Nb4CP3 [P3m1] was studied in PET-MAD-S 1.6 (machine-learned potential), where its bulk elastic modulus equals 190 GPa.
TaNb2MoCo8 [P-4m2] was studied in MACE-MPA-0 (machine-learned potential), where its bulk elastic modulus equals 231 GPa.
LaAs [F-43m] was studied in SevenNet-0 (machine-learned potential), where its bulk elastic modulus equals 52 GPa. Measurements on LaAs (Fm-3m) find a bulk modulus of 92 GPa.
Within MACE-MPA-0 (machine-learned potential), Fe3Co2Ni2 [Cm] is found to have a bulk elastic modulus of 188 GPa.
Zn2SeTe [P3m1] was studied in Stillinger-Weber (force field), where its bulk elastic modulus equals 78 GPa.
TaWMoNi [F-43m] was studied in MACE-MPA-0 (machine-learned potential), where its bulk elastic modulus equals 253 GPa.
Co [Fm-3m] was studied in RPBE, where its bulk elastic modulus equals 193 GPa. When it is measured, the bulk modulus is 182 GPa (300 K).
Within PBEsol, Ga2AlAs2Sb [P3m1] is found to have a bulk elastic modulus of 63 GPa.